Y31NbAg32 (space group Im-3m) was studied in r2SCAN (remark: the magnetic order is undecided), where its net magnetization equals 0.0 μ_B/atom. Zn<sub>5</sub>Al<sub>7</sub> (space group P-3m1) was studied in r2SCAN, where its net transport spin polarization along the majority-spin direction equals 0.00 %, its lowest Drude plasma frequency in any crystal direction equals 8.05 eV, its maximum plasma frequency over all directions equals 9.02 eV, its product of bulk resistivity and electron mean free path equals 8.4 10⁻¹⁶ Ω m², its minimum ρλ over the transport axes equals 7.8 10⁻¹⁶ Ω m² and its ρλ figure of merit along the least favorable axis equals 10.0 10⁻¹⁶ Ω m². As measured, IrAl (Pm-3m) has a density of 13.709 g/cm³ (X-ray). Within r2SCAN, B2 IrAl is found to have a ρ of 13.60 g/cm^3, an E<sub>compound</sub> − E<sub>competing</sub> phases of -131 meV atom⁻¹, a crystal binding energy relative to isolated atoms of 6.39 eV/atom and a DOS at E<sub>F</sub> of 0.18 per eV per atom. Within HSE06, Y<sub>2</sub>CuTe (space group Cmcm) is found to have a computed band-gap energy of 0.0 eV. Na<sub>3</sub>SbSe<sub>3</sub> (100) (space group P2<sub>1</sub>3) was studied in band alignment in G0W0 (on r²SCAN's bands) (remark: about 0.3 eV more on a face of like energy), where its limiting driving force for water splitting at pH 7 on the most stable surface (G0W0) equals 0.57 eV. Within G0W0 from r²SCAN (with r²SCAN's spin-orbit coupling added), ZrSnO3 (space group R-3) is found to have a computed smallest direct gap from G0W0 with spin-orbit coupling of 4.55 eV and a computed G0W0+SOC direct–fundamental gap difference of 0.89 eV. As measured, CaI2 (P-3m1) has a formation enthalpy of -535.1 kJ/mol (298 K). Within HSE06+D3, CaI<sub>2</sub> (space group P-3m1) is found to have a ΔE<sub>f</sub> of -1.8 eV/atom. Within HSE06, Cd<sub>4</sub>BeTe<sub>5</sub> (space group I-4) is found to have a computed E<sub>g</sub>^dir of 1.95 eV. Experiment gives BaTiO3 (Pm-3m) a band gap of 3.41 eV (thermal gap from high-temperature equilibrium conductivity (above 600 C), conductivity minimum vs PO2). Within r2SCAN, cubic BaTiO<sub>3</sub> (space group Pm-3m) is found to have a computed band-gap energy of 2.2 eV. Within r2SCAN, olivine-type Mg<sub>2</sub>SiSe<sub>4</sub> is found to have a ρ of 3.99 g/cm^3, an E<sub>compound</sub> − E<sub>competing</sub> phases of -19 meV atom⁻¹ and a crystal binding energy relative to isolated atoms of 3.69 eV/atom. The (100) surface of orthorhombic SrSnO3 (space group Pnma) was studied in r²SCAN+rVV10, where its surface formation energy equals 1.6 J/m². As measured, PbAl2O4 (P21) has a density of 5640 kg/m³, or 5.64 g/cm³. Within r2SCAN, PbAl<sub>2</sub>O<sub>4</sub> (space group Ama2) is found to have a ρ of 5.42 g/cm^3, an E<sub>compound</sub> − E<sub>competing</sub> phases of 6 meV atom⁻¹ and a crystal binding energy relative to isolated atoms of 5.77 eV/atom. TlPb<sub>2</sub>TaO<sub>6</sub> (space group C2/m) was studied in HSE06, where its ΔE<sub>f</sub> equals -1.6 eV/atom. Within r²SCAN+rVV10, YZr<sub>4</sub>N<sub>4</sub> (space group C2/m) is found to have a modulus of rigidity of 121 GPa and a Young's modulus (Y) of 303 GPa. Within r²SCAN+rVV10, Cd<sub>11</sub>Zn<sub>4</sub>HfTe<sub>16</sub> (space group I-42m) is found to have an average volume per atom of 33 Å³/atom. Within r²SCAN+rVV10, FeAsTe (001) (space group P2<sub>1</sub>/c) (without spin polarization) is found to have a surface formation energy of 1.3 J/m². Within r2SCAN, the (101) surface of ThFeAl4 (space group Pmma) is found to have a surface formation energy of 1.6 J/m². NaBiS2 (space group R-3m) was studied in r²SCAN+rVV10, where its net magnetization equals 0.0 μ_B/atom. Within G0W0 with spin-orbit coupling, YInTe<sub>3</sub> (space group C2/m) is found to have a computed band-gap energy of 1.3 eV. double perovskite Ca<sub>3</sub>ReO<sub>6</sub> was studied in r2SCAN, where its modulus of rigidity equals 62 GPa and its Young's modulus (Y) equals 160 GPa. MnCo<sub>5</sub>Ga<sub>4</sub> (01-12) (space group R-3m) was studied in r2SCAN, where its surface formation energy equals 2.3 J/m². Within r2SCAN, K<sub>2</sub>BeSe<sub>2</sub> (space group Ibam) is found to have a ΔE<sub>f</sub> of -1.2 eV/atom. The (100) surface of In5Sn2Bi5 (space group C2/m) was studied in RPBE, where its surface formation energy equals 0.2 J/m². A substitutional Co impurity at the Cu site in Cu<sub>2</sub>InAlTe<sub>4</sub> (space group I-4) was studied in the study of a defect (r²SCAN+rVV10, against HSE06's band edges), where its E<sub>f</sub>(defect) at E<sub>F</sub> = (E<sub>V</sub> + E<sub>C</sub>)/2 for the most favorable chemical potentials equals 0.61 eV. MgPt<sub>2</sub>Si<sub>2</sub> (space group C2/m) was studied in r2SCAN, where its average volume per atom equals 16 Å³/atom. The (041) surface of Ti2NbAl (space group Cmcm) was studied in r2SCAN, where its surface formation energy equals 2.2 J/m². CdAl<sub>4</sub>As<sub>4</sub>Se (space group R3m) was studied in HSE06, where its computed E<sub>g</sub>^dir equals 2.34 eV, its computed energy gap including spin-orbit interaction equals 2.13 eV, its ρ equals 4.16 g/cm^3 and its E<sub>compound</sub> − E<sub>competing</sub> phases equals 13 meV atom⁻¹. TaBe (space group Cmcm) was studied in r2SCAN, where its ρ equals 12.09 g/cm^3, its E<sub>compound</sub> − E<sub>competing</sub> phases equals 13 meV atom⁻¹, its crystal binding energy relative to isolated atoms equals 6.09 eV/atom and its DOS at E<sub>F</sub> equals 0.60 per eV per atom. As measured, SrIn2O4 (Pnma) has a volume of 13.10 Å³/atom (diffraction). CaFe2O4-type SrIn<sub>2</sub>O<sub>4</sub> was studied in r²SCAN+rVV10, where its average volume per atom equals 13 Å³/atom. Within r2SCAN, Sc<sub>5</sub>MgCo<sub>4</sub> (space group P4/mmm) is found to have a ΔE<sub>f</sub> of -0.3 eV/atom. Within r2SCAN, Hf3Ni4Si4 (space group Immm) is found to have a ΔE<sub>f</sub> of -0.9 eV/atom. Ag<sub>4</sub>TeSe (101) (space group P2<sub>1</sub>) was studied in r2SCAN, where its ionization potential equals 5.4 eV.